TASK gives Cu4MnSi2S7 (C2, No. 5) a max. atomic spin moment ms of 4.481 μB.
rev-vdW-DF2 gives RuAuF6 (R-3m, No. 166) a max. atomic spin moment ms of 1.995 μB.
MVS predicts that Ni2SiO4 spinel (uniaxial strain ε = -1.5% along [111]) has a max. atomic spin moment ms of 1.673 μB. Measurements on unstrained Ni2SiO4 (Pnma) find an ordered moment of 2.03 μB (for Ni, 2 K, neutron powder diffraction).
HSE06 predicts that double perovskite Ba2CuOsO6 ((001) in-plane biaxial strain of -1.5%) (remark: doubtful: the run may have ended in a false, metastable or unconverged electronic or spin state) has a max. atomic spin moment ms of 1.379 μB.
r²SCAN predicts that CuV3O8 (C2/m, No. 12) ((010) in-plane biaxial strain of +0.5%) (remark: doubtful) has a max. atomic spin moment ms of 0.741 μB, an E_strained − E_unstrained of 0.206 meV atom⁻¹, an avg. in-plane stress (+ = tension) of 0.531 GPa, a DOS within ~0.4 eV of EF of 0.269 states/eV per atom and a spin polarization around the Fermi energy of 25.09 %.
rMS-RPBEl predicts that PdFeCl4 (I-4) (spins up-up-down-down) has a max. atomic spin moment ms of 3.491 μB and a relative energy ΔE (FM start = 0) of 4.111 meV per Fe atom.
r²SCAN+SOC gives Mn2RhSe4 (C2/m, No. 12) (parallel spin configuration) a max. atomic spin moment ms of 3.556 μB and a max. abs. orbital moment on a single atom of 0.026 μB.
PBEsol predicts that Co2CrGaO6 (R3, No. 146) has a max. atomic spin moment ms of 2.532 μB and a median energy of optical transitions of 1.321 eV.
LDA gives Mg2MoInO6 (R3, No. 146) ((0001) in-plane biaxial strain of -1%) a max. atomic spin moment ms of 0.689 μB.
HSE06 predicts that CoB2PbO6 (R-3, No. 148) has a max. atomic spin moment ms of 2.741 μB.
HSE06 gives CrFCl2 (Immm) a max. atomic spin moment ms of 2.922 μB.
HSE06 predicts that TaCoPd6 (P-6m2) has a max. atomic spin moment ms of 2.397 μB.
HSE06 predicts that Cr4AgHgSe8 (F-43m) (spins tetrahedral) has a max. atomic spin moment ms of 2.882 μB and a ΔE relative to the FM-initialised state of 77.23 meV per Cr atom.
BLYP predicts that CrBO4 (I-4, No. 82) has a max. atomic spin moment ms of 0.944 μB.
rev-vdW-DF2+U gives C14H10Cl4FeO2S7 (P-1) (at 4 GPa) a max. atomic spin moment ms of 4.018 μB.
HSE06 gives MgAg2MnO4 (P2/m, No. 10) ((001) in-plane biaxial strain of -2.25%) a max. atomic spin moment ms of 2.765 μB, an E_strained − E_unstrained of 10.56 meV atom⁻¹ and an avg. in-plane stress (+ = tension) of -6.651 GPa.
optB88-vdW+U predicts that Pu2O2S (P-3m1, No. 164) has a max. atomic spin moment ms of 5.065 μB.
LAK gives NaLi2MoO4 (I-4) a max. atomic spin moment ms of 0.718 μB.
mBEEF gives Rb4IrO4 (C2/m, No. 12) a max. atomic spin moment ms of 1.621 μB.
r²SCAN predicts that CuRhF6 (P-3, No. 147) (remark: doubtful: the run may have ended in a false, metastable or unconverged electronic or spin state) has a max. atomic spin moment ms of 0.945 μB and an energy relative to the ordered R-3 structure of 69.06 meV atom⁻¹.
r²SCAN gives CoSb2MnO6 (C2/c, No. 15) a max. atomic spin moment ms of 2.990 μB.
HSE06+D3(BJ) predicts that O (P41212, No. 92) (P = 4 GPa) has a max. atomic spin moment ms of 0.837 μB.
LDA gives K2BaIrO4 (I-4m2, No. 119) a max. atomic spin moment ms of 1.502 μB.
rVV10 gives C4H16Cl4FeN2 (P21/c, No. 14) a max. atomic spin moment ms of 3.364 μB.